With DFT-r2SCAN, we obtain for Hg2SnGeP4 in I-4 (on the lattice of Hg2SnSiP4) an average nearest-neighbour interatomic distance of 2.400 Å and a mean distance between the germanium site and the 4 closest atoms of 2.324 Å.

Calculations on NbRhCo$_4$ in F$\bar{4}$3m, no. 216 with PET-OMat-S (machine-learned potential) yield a Hill-averaged shear modulus G$_H$ of 85.23 GPa, a Young's modulus (Voigt–Reuss–Hill average) of 223.4 GPa, a C$_{11}$ of 307.9 GPa, a C$_{12}$ of 140.7 GPa, a C$_{44}$ of 86.36 GPa and a Poisson's ratio from the Hill-averaged bulk and shear moduli of 0.310.

With DFT-r2SCAN, we obtain for TiNb$_2$CN$_2$ in Amm2, no. 38 a formation enthalpy of -1.02 eV atom⁻¹.

Measurements on Ba2SiO4 (Pnma) find a density of 5.4 g/cm³. Calculations on Ba$_2$SiO$_4$ (barium orthosilicate) in I4/mmm, no. 139 with DFT-r2SCAN yield a ρ$_{calc}$ of 6.228 g/cc, an average nearest-neighbour interatomic distance of 2.070 Å, an a of 3.882 Å, a lattice constant c of 12.98 Å and a mean distance between the barium site and the 9 closest atoms of 2.738 Å.

Calculations on Ag$_2$ThAu$_2$Se$_4$ in C2/m, no. 12 with MGGAC yield a theoretical bandgap of 0.00 eV.

Calculations on SrAl2S4 in I422 with PBEsol+SOC yield a Hill-averaged shear modulus G$_H$ of 24.98 GPa, a Young's modulus (Voigt–Reuss–Hill average) of 61.97 GPa, a C$_{11}$ of 61.47 GPa, a C$_{12}$ of 22.12 GPa and a C$_{13}$ of 19.92 GPa.

Calculations on BaZnCu$_2$P$_2$ in P$\bar{3}$m1, no. 164 with DFT-PBEsol (remark: without LO-TO splitting) yield an ω$_{max}$(Γ) of 281 cm⁻¹.

With DFT-HSE06, we obtain for Mg$_2$Hg$_5$S$_7$ in R3m, no. 160 a theoretical bandgap of 1.00 eV.

With DFT-PBEsol, we obtain for AgAu$_2$Al in Cm, no. 8 (remark: doubtful: it relaxed to a cell whose proportions differ from the given one's by over 8%) a lowest optical phonon frequency at Γ (imaginary shown as negative) of 68.20 cm⁻¹.

Calculations on Ag$_2$BiGaSe$_4$ in I$\bar{4}$, no. 82 with DFT-r2SCAN (remark: without LO-TO splitting) yield an ω$_{max}$(Γ) of 224 cm⁻¹.

With DFT-r2SCAN, we obtain for MgLaScIn in Imm2, no. 44 an electronic density of states near the Fermi level (within about 0.4 eV) of 0.714 states/eV per atom.

In experiments on unstrained Rh (Fm-3m), the band gap is 0 eV (a metal, no gap). With DFT-r2SCAN, we obtain for Rh in P63/mmc (-2% biaxial strain in the (0001) plane) a theoretical bandgap of 0.00 eV.

With HISS, we obtain for Ti$_6$PdPt in Pm$\bar{3}$, no. 200 a bulk modulus B of 170 GPa.

Calculations on NbV$_2$CN$_2$ in Amm2, no. 38 with DFT-PBEsol yield a lowest optical phonon frequency at Γ (imaginary shown as negative) of 188.9 cm⁻¹, an electron-phonon coupling constant λ of 0.338 and a mean free path l$_e$ of conduction electrons at 300 K of 4.340 nm.

With DFT-PBEsol, we obtain for SnPbAuI7 in P1 a bulk modulus B of 14 GPa.

In experiments on Al2Te3 (phase not stated), the band gap is 2.5 eV. Calculations on Al$_2$Te$_3$ (aluminium telluride) in Imm2, no. 44 with GLLB-SC yield a theoretical bandgap of 2.22 eV.

With vdW-DF3-opt2, we obtain for Cd$_4$S$_2$SeTe in R3m, no. 160 a theoretical bandgap of 0.00 eV.

Calculations on SiCl$_3$ in R$\bar{3}$, no. 148 (at 6 GPa) with HSE06+D3 yield an a of 5.712 Å, a lattice constant c of 18.90 Å, a ρ$_{calc}$ of 2.507 g/cc, an average nearest-neighbour interatomic distance of 2.008 Å, a shortest bond length from Si to its first coordination sphere of 2.008 Å and a longest Si–neighbour distance in the first coordination sphere of 2.008 Å.

Calculations on Zr2AgCd in P4/mmm with DFT-HSE06 yield a theoretical bandgap of 0.00 eV.

Calculations on CsRbThGeS$_4$ in P2/m, no. 10 with DFT-r2SCAN yield a volume of 29.4 Å³ per atom.

Calculations on Ba$_2$AlO$_3$Cl in P4/nmm, no. 129 with DFT-PBEsol (remark: without LO-TO splitting) yield an ω$_{max}$(Γ) of 688 cm⁻¹.

With PET-OMat-S (machine-learned potential), we obtain for TaCuGe in P6$_3$/mmc, no. 194 a Hill-averaged shear modulus G$_H$ of 54.53 GPa, a Young's modulus (Voigt–Reuss–Hill average) of 146.6 GPa, a C$_{11}$ of 213.6 GPa, a C$_{12}$ of 124.5 GPa, a C$_{13}$ of 133.5 GPa and a C$_{33}$ of 202.9 GPa.

With optB86b-vdW, we obtain for full-Heusler MnRh$_2$Sb in Fm$\bar{3}$m, no. 225 a lowest optical phonon frequency at Γ (imaginary shown as negative) of 79.26 cm⁻¹.

In experiments on CdTe (F-43m), the volume is 34.01 Å³/atom (diffraction). With PBEsol+D3(BJ), we obtain for CdTe (cadmium telluride) in R3m, no. 160 a volume of 33.5 Å³ per atom.